First-principles data

Within SevenNet-l3i5 (machine-learned potential), Y2Sc2AlN5 [R3m, rhombohedral] is found to have a lowest optical phonon at the zone centre (negative if imaginary) of 91.28 cm⁻¹.
B2NSb [Imm2, orthorhombic] (using the B2NAs cell parameters) was studied in rev-vdW-DF2, where its mean distance to the nearest neighbour equals 1.566 Å and its mean distance from the Sb site to its 3 nearest neighbours equals 1.993 Å.
Fe3Al2O6 [Pnnm, orthorhombic] was studied in r²SCAN, where its largest spin moment on one atom equals 3.630 μB.
LaAgPb5 [P4/mmm] (-0.75% biaxial strain in the (001) plane) was studied in GGA-PBEsol (remark: doubtful), where its energy relative to the unstrained cell equals 0.191 meV/atom.
Within GGA-PBEsol, Mn3InC [Pm-3m, cubic] (NM calculation) is found to have a volume of 11.3 Å³/atom.
V2TaTiC4 [C2/m, monoclinic] was studied in revPBE, where its density of states within about 0.2 eV of the Fermi level equals 0.435 states/eV per atom.
WVCN [Pmm2, orthorhombic] (at p = 4 GPa) was studied in GGA-PBE, where its density of states within about 0.2 eV of the Fermi level equals 0.132 states/eV per atom.
Measurements on unstrained GdRh3B (Pm-3m) find a volume of 14.64 Å³/atom (diffraction). perovskite-type GdRh3B (uniaxial strain ∥ [001]: -2.4%) was studied in GGA-PBEsol, where its volume equals 14.3 Å³/atom.